Ag2H3C6O4SCl (P21/c): theory against experiment

### Volume
| source | value | notes |
|---|---|---|
| r2SCAN+rVV10 | 12.02 Å³/atom | calculated |
| expt. | 12.55 Å³/atom | 295 K, diffraction |